Calculated properties

[DFT-LDA] As₅SbSe₄Te₅ (No. 8): average volume per atom = 26 Å^3/atom
[DFT (PBEsol)] MgCdGe₂P₄ (No. 82), -2.4% biaxial strain in the (001) plane: average volume per atom = 22 Å^3/atom
[DFT (PBEsol)] GaAl₂P₃ (No. 44): average volume per atom = 20 Å^3/atom
[PBE+D3(BJ)] Mo₃ReS₈ (No. 187), -1% biaxial strain in the (0001) plane: average volume per atom = 17 Å^3/atom
[PET-OMat-S (machine-learned potential)] Ga₂AlAs₃ (No. 44): average volume per atom = 24 Å^3/atom
[DFT (PBEsol)] Sn2SeTe (Cm), +0.75% uniaxial strain along [001]: average volume per atom = 29 Å^3/atom
[MACE-MPA-0 (machine-learned potential)] HgZn₂O₃ (No. 156): average volume per atom = 14 Å^3/atom
[PET-OMat-S (machine-learned potential)] AuAsO₂ (No. 166): average volume per atom = 15 Å^3/atom
[MACE-MPA-0 (machine-learned potential)] famatinite Cu3SbS4 (I-42m), -0.75% biaxial strain in the (001) plane: average volume per atom = 20 Å^3/atom [experiment: unstrained Cu3SbS4 (I-42m): volume = 19.55 Å³/atom (diffraction)]
[DFT (PBE)] Hg₄TeSe₃ (No. 215), +1% biaxial strain in the (001) plane: average volume per atom = 33 Å^3/atom
[SevenNet-l3i5 (machine-learned potential)] La3AgSiS7 (P63), -1% biaxial strain in the (0001) plane: average volume per atom = 23 Å^3/atom [experiment: unstrained La3AgSiS7 (P63): volume = 22.67 Å³/atom (293 K, diffraction)]
[PET-OMat-S (machine-learned potential)] Li2HfMoO6 (R3), -0.5% uniaxial strain along [0001]: average volume per atom = 11 Å^3/atom
[rev-vdW-DF2] InGa₂P₂As (No. 156), at 4 GPa: average volume per atom = 22 Å^3/atom
[r2SCAN meta-GGA] HfZrN₂ (No. 164): average volume per atom = 12 Å^3/atom
[DFT (PBEsol)] zirconium thallium carbide MAX phase: average volume per atom = 18 Å^3/atom
[PET-OMAD-S (machine-learned potential)] InGa3PAs3 (Pmm2), +1.5% uniaxial strain along [010]: average volume per atom = 24 Å^3/atom
[MS2] Si7C (P-43m), -1.5% biaxial strain in the (001) plane: average volume per atom = 17 Å^3/atom
[DFT (PBE)] LiGaO2 (Cmmm): average volume per atom = 12 Å^3/atom [experiment: LiGaO2 (Pna21): volume = 10.75 Å³/atom (diffraction)]
[r²SCAN+rVV10] aluminum oxychloride (AlOCl) (No. 59), +2% uniaxial strain along [100]: average volume per atom = 15 Å^3/atom [experiment: unstrained AlOCl (Pmmn): volume = 16.71 Å³/atom (diffraction)]
[PET-OMat-S (machine-learned potential)] Ga₂ScB₃N₆ (No. 156): average volume per atom = 9 Å^3/atom
[DFT (PBE)] Pd₂Ni₃ (No. 12), no spin: average volume per atom = 13 Å^3/atom
[SevenNet-l3i5 (machine-learned potential)] KBe₂BO₃H₂ (No. 155): average volume per atom = 12 Å^3/atom
[GFN1-xTB (tight binding)] NbMoSSe3 (P3m1): average volume per atom = 18 Å^3/atom
[DFT (PBE)] SrNi₂As₂ (No. 139): average volume per atom = 18 Å^3/atom